r2SCAN+U+rVV10 gives YAcNi2O5 (P4/mmm) a maximum local moment m_max of 1.53 μ_B, a μ_0M_s of 0.00 T and an energy of the lowest non-ferromagnetic order relative to the ferromagnetic state of -151 meV per magnetic atom. r2SCAN+U predicts that CrRuO4 (P21/m) has a maximum local moment m_max of 2.11 μ_B, a μ_0M_s of 0.00 T and an absolute DOS spin polarization at EF of 0.0 %. In experiments on GdCuSi (AlB2 type, P6/mmm), the saturation moment per atom is 2.3 μB. DFT-r2SCAN gives GdCuSi (P63/mmc) a maximum local moment m_max of 7.10 μ_B, a μ_0M_s of 1.46 T, an absolute DOS spin polarization at EF of 55 % and an energy of the lowest non-ferromagnetic order relative to the ferromagnetic state of 3 meV per magnetic atom. DFT-r2SCAN predicts that PdCr2Te4 (Fd-3m) has a maximum local moment m_max of 3.11 μ_B, a μ_0M_s of 0.36 T, an absolute DOS spin polarization at EF of 1 % and an energy of the lowest non-ferromagnetic order relative to the ferromagnetic state of 35 meV per magnetic atom. DFT-r2SCAN gives LiEuCl3 (Pnma) (remark: the magnetic order is undecided) a maximum local moment m_max of 6.88 μ_B, a μ_0M_s of 0.73 T and an energy of the lowest non-ferromagnetic order relative to the ferromagnetic state of 0.0 meV per magnetic atom. r2SCAN+U predicts that Ca2MnGeO6 (P21/c) has a maximum local moment m_max of 2.61 μ_B, a μ_0M_s of 0.34 T and an energy of the lowest non-ferromagnetic order relative to the ferromagnetic state of 2 meV per magnetic atom. DFT-r2SCAN gives YCo3NiCu (P-6m2) a maximum local moment m_max of 1.77 μ_B, a μ_0M_s of 0.68 T, an absolute DOS spin polarization at EF of 62 % and an energy of the lowest non-ferromagnetic order relative to the ferromagnetic state of 5.4 meV per magnetic atom. Experimentally, Rh2CoSn (I4/mmm) has a saturation moment per atom of 0.61 μB. DFT-r2SCAN gives Rh2CoSn (I4/mmm) a maximum local moment m_max of 2.13 μ_B, a μ_0M_s of 0.55 T, an absolute DOS spin polarization at EF of 21 % and an energy of the lowest non-ferromagnetic order relative to the ferromagnetic state of 56 meV per magnetic atom. r2SCAN+U predicts that MnAlCl5 (C2/c) has a maximum local moment m_max of 4.43 μ_B, a μ_0M_s of 0.00 T and an energy of the lowest non-ferromagnetic order relative to the ferromagnetic state of -13 meV per magnetic atom. As measured, VMoO5 (P4/n) has an ordered moment of 0.41 μB (for V, 2 K, neutron powder diffraction). r2SCAN+U+rVV10 gives VMoO5 (P4/n) a maximum local moment m_max of 0.67 μ_B, a μ_0M_s of 0.00 T and an energy of the lowest non-ferromagnetic order relative to the ferromagnetic state of -8 meV per magnetic atom. r2SCAN+U gives RbNiFeF7 (Pc) a maximum local moment m_max of 4.02 μ_B, a μ_0M_s of 0.00 T and an energy of the lowest non-ferromagnetic order relative to the ferromagnetic state of -19 meV per magnetic atom. r2SCAN+U predicts that Sr2AlUO6 (Fm-3m) (remark: the magnetic order is undecided) has a maximum local moment m_max of 0.86 μ_B, a μ_0M_s of 0.00 T and an energy of the lowest non-ferromagnetic order relative to the ferromagnetic state of 0.0 meV per magnetic atom. DFT-r2SCAN gives U5BN4 (I4/m) (remark: the magnetic order is undecided) a maximum local moment m_max of 1.55 μ_B, a μ_0M_s of 0.03 T, an absolute DOS spin polarization at EF of 5 % and an energy of the lowest non-ferromagnetic order relative to the ferromagnetic state of -1 meV per magnetic atom. DFT-r2SCAN predicts that CsFeTiO4 (F-43m) has a maximum local moment m_max of 3.63 μ_B, a μ_0M_s of 0.00 T and an energy of the lowest non-ferromagnetic order relative to the ferromagnetic state of -17 meV per magnetic atom. r2SCAN+U predicts that Sr4CrRuTc2O12 (P4/m) has a maximum local moment m_max of 2.27 μ_B and a μ_0M_s of 0.00 T. r2SCAN+rVV10 gives Cs2VS3 (Cmcm) (remark: the magnetic order is undecided) a maximum local moment m_max of 1.00 μ_B, a μ_0M_s of 0.07 T and an energy of the lowest non-ferromagnetic order relative to the ferromagnetic state of 0.0 meV per magnetic atom. When CuV2O6 (P-1) is measured, the ordered moment is 0.72 μB (for Cu, assuming one of two possible magnetic structures, extrapolated to 0 K, by neutron diffraction, on a powder). DFT-PBE predicts that CuV2O6 (P-1) has a maximum local moment m_max of 0.57 μ_B, a μ_0M_s of 0.00 T and an energy of the lowest non-ferromagnetic order relative to the ferromagnetic state of -1 meV per magnetic atom. r2SCAN+U predicts that Rb3W2F9 (R3m) has a maximum local moment m_max of 1.20 μ_B, a μ_0M_s of 0.00 T and an energy of the lowest non-ferromagnetic order relative to the ferromagnetic state of -232 meV per magnetic atom. DFT-PBE gives Cs3CoI5 (P63) a maximum local moment m_max of 2.30 μ_B, a μ_0M_s of 0.00 T and an energy of the lowest non-ferromagnetic order relative to the ferromagnetic state of -1 meV per magnetic atom. DFT-r2SCAN predicts that MnNbO4 (P-1) has a maximum local moment m_max of 3.23 μ_B, a μ_0M_s of 0.00 T and an energy of the lowest non-ferromagnetic order relative to the ferromagnetic state of -26 meV per magnetic atom. r2SCAN+U gives Cr3V2O10 (P21/c) a maximum local moment m_max of 2.32 μ_B, a μ_0M_s of 0.64 T, an absolute DOS spin polarization at EF of 100 % and an energy of the lowest non-ferromagnetic order relative to the ferromagnetic state of 17 meV per magnetic atom. r2SCAN+rVV10 gives La3CuO5Cl (P4/nmm) a maximum local moment m_max of 0.48 μ_B, a μ_0M_s of 0.00 T and an energy of the lowest non-ferromagnetic order relative to the ferromagnetic state of -41 meV per magnetic atom. r2SCAN+U predicts that Cs3NiO2(O2)2 (P1) has a maximum local moment m_max of 0.81 μ_B, a μ_0M_s of 0.15 T and an energy of the lowest non-ferromagnetic order relative to the ferromagnetic state of 4.5 meV per magnetic atom. r2SCAN+U gives Rb2TlFeF6 (Fm-3m) a maximum local moment m_max of 4.07 μ_B, a μ_0M_s of 0.00 T and an energy of the lowest non-ferromagnetic order relative to the ferromagnetic state of -5 meV per magnetic atom.